r2SCAN meta-GGA predicts that SrIr2P2 (P3221) has a calculated lowest direct bandgap of 0.38 eV and a calculated E_g^SOC of 0.28 eV.
r2SCAN meta-GGA gives BaSF (C2/m) a calculated lowest direct bandgap of 2.79 eV. Experiment gives BaSF (C2/m) a band gap of 2.7 eV (optical reflectance).
r²SCAN+U gives wurtzite CoO a calculated lowest direct bandgap of 1.33 eV.
r²SCAN+rVV10 predicts that Te2SO7 (Pmn2_1) has a calculated lowest direct bandgap of 4.11 eV and a calculated E_g^SOC of 3.90 eV.